DFT results

NbHf3O8 [Pmm2, orthorhombic] by DFT-PBEsol (remark: doubtful) -> D(E) averaged from about 0.4 eV below to about 0.4 eV above EF 0.309 states/eV per atom
Cd4S3Se [P3m1, trigonal], point defect N_S (site 3 of 3), 1 out of 12 by DFT-PBEsol -> substitution energy E_sub 3.6 eV
K6Cl5Br [P2/m] by DFT-PBE -> mean atomic volume 33 A^3/atom
SrCsBr2Cl [Pm, monoclinic] by rev-vdW-DF2 -> electron effective mass 0.37 mₑ
Ti2CO2 [I-4m2, tetragonal], point defect As_C, 1 out of 5 by PET-OMat-S+D3(BJ) (machine-learned potential) -> substitution energy E_sub -1.2 eV
(110) CaC2-type gadolinium dicarbide surface, slab thickness = 5.2 Å by DFT-PBEsol (remark: not the ground state) -> D(E) averaged from about 0.2 eV below to about 0.2 eV above EF 0.374 states/eV per atom, spin polarization ratio near the Fermi energy -22.11 %, max. atomic spin moment ms 6.736 Bohr magnetons
tetragonal BaPbO3 [I4/mcm] by PBE0@PBE -> calculated band gap Eg 0.9 eV
InGa5P6 [Cm] by DFT-PBEsol -> minimum optical phonon frequency ω_min at the Γ point (imaginary modes negative) 70.76 1/cm
YLaP2O8 [I-4m2, tetragonal] by DFT-PBEsol -> Voigt–Reuss–Hill shear modulus 47.40 GPa, Hill-averaged Young's modulus 127.1 GPa, highest Gamma-point phonon wavenumber of the calculated cell 1038 1/cm, mixing enthalpy with respect to I41/amd YPO4 and I41/amd LaPO4 21.83 meV atom⁻¹, Voigt-Reuss-Hill Poisson ratio ν_VRH 0.340, longitudinal acoustic velocity (polycrystalline average) 6.572 km s⁻¹
rammelsbergite (NiAs2) [Pnnm], (100) surface, 7.0 Å film by DFT-PBEsol -> surface energy σ 1.5 J/m^2
copper aluminum oxide (CuAlO2) [Pna2_1, orthorhombic] by DFT-PBEsol -> unit-cell edge length a 5.210 Å, b lattice parameter 6.326 Å, lattice constant c 5.296 Å, crystal density 4.662 g/cc, mean nearest-neighbour (NN) spacing 1.821 Å, minimum atomic pair distance r_min 1.770 Å; vs measured: CuAlO2 (rhombohedral, R-3m): density = 5.104 g/cm³ (X-ray)
Al2Hf3Ca3C2 [P-4m2, tetragonal], point defect W_Hf (12-fold site), with 16.7% tungsten by DFT-r2SCAN -> D(E) averaged from about 0.4 eV below to about 0.4 eV above EF 0.396 states/eV per atom
Hf2CN [R-3m, rhombohedral], point defect P_C, with 6.25% phosphorus by DFT-PBE -> D(E) averaged from about 0.4 eV below to about 0.4 eV above EF 0.205 states/eV per atom
monoclinic tungsten diphosphide, point defect V_W^{×}, 36-atom host supercell, P-rich regime by DFT-PBEsol -> formation energy 1.3 eV
Ga4P3N [P-43m] by CHGNet 0.3.0 (machine-learned potential) -> mean atomic volume 18 A^3/atom
Al3Ga2InN6 [Pm, monoclinic], point defect V_Al^{×} (site 2 of 3), 24-atom supercell, referenced to the pure elements by r2SCAN+D3(BJ)-ATM -> formation energy 9.0 eV
HZO (HfZrO4) [P-42_1m, tetragonal], point defect V_Zr^{×}, supercell size: 24 atoms by DFT-PBEsol -> average outward displacement of the defect's nearest neighbors 0.373 Å, maximum change in position of a host atom 0.901 Å
Zn4CdS5 [R3m, rhombohedral] by DFT-PBEsol -> minimum optical phonon frequency ω_min at the Γ point (imaginary modes negative) 35.57 1/cm
W3Nb2 [I4/mmm, tetragonal], point defect V_W^{×} (next to 4 Nb and 4 W), supercell size: 25 atoms by rev-vdW-DF2 -> D(E) averaged from about 0.4 eV below to about 0.4 eV above EF 0.681 states/eV per atom
AgCuAl [Imm2], neutral Cu vacancy, 27-atom cell by r2SCAN+D4 -> D(E) averaged from about 0.4 eV below to about 0.4 eV above EF 0.228 states/eV per atom
(001) PtW surface [Pmma, orthorhombic], slab thickness = 5.0 Å by EAM (force field) -> surface energy σ 1.9 J/m^2
lanthanum copper oxytelluride (LaCuOTe) [P4/nmm, tetragonal], (100) face, slab thickness = 8.4 Å by DFT-PBE -> calculated band gap Eg 1.2 eV; vs measured: bulk LaCuOTe (P4/nmm): band gap = 2.29 eV (powder, 293 K, diffuse reflectance)
CrRbKF6 [F-43m, cubic] by revPBE (remark: doubtful: it includes the strain energy of another functional's geometry) -> mixing enthalpy with respect to Fm-3m Rb2CrF6 and Fm-3m K2CrF6 2.073 meV atom⁻¹
Bi2CaBaS4F2, ultrathin sheet by HSE06@PBE -> calculated band gap Eg 1.4 eV
wurtzite InN [P63mc], (10-10) surface, 9.3 Å film by DFT-PBE -> surface energy σ 1.2 J/m^2
MoHfN2O2 [C2/m, monoclinic] by WC -> calculated minimum direct band gap 1.008 eV
IrSr3LiO6 [R-3c, rhombohedral] by DFT-PBEsol -> mean atomic volume 13 A^3/atom
Lu [P63/mmc], (0001) surface, 13.4 Å film by DFT-PBEsol -> D(E) averaged from about 0.2 eV below to about 0.2 eV above EF 2.209 states/eV per atom
rhombohedral germanium selenide [R3m, rhombohedral] by rev-vdW-DF2 -> E_form -0.3 eV per atom; vs measured: GeSe (Pnma): formation enthalpy = -50.3 kJ/mol (298.15 K)
AlIn4AsP3Sb [P1, triclinic] by PET-OMAD-S (machine-learned potential) -> mean atomic volume 26 A^3/atom
(010) orthorhombic lithium thiogallate surface, slab thickness = 3.9 Å by DFT-PBEsol -> calculated minimum direct band gap 3.180 eV; vs measured: bulk LiGaS2 (orthorhombic Pna21): band gap = 4.15 eV (single crystal, optical absorption)
CrLaAsS [P4/nmm, tetragonal] by DFT-r2SCAN -> D(E) averaged from about 0.4 eV below to about 0.4 eV above EF 0.196 states/eV per atom, max. atomic spin moment ms 3.203 Bohr magnetons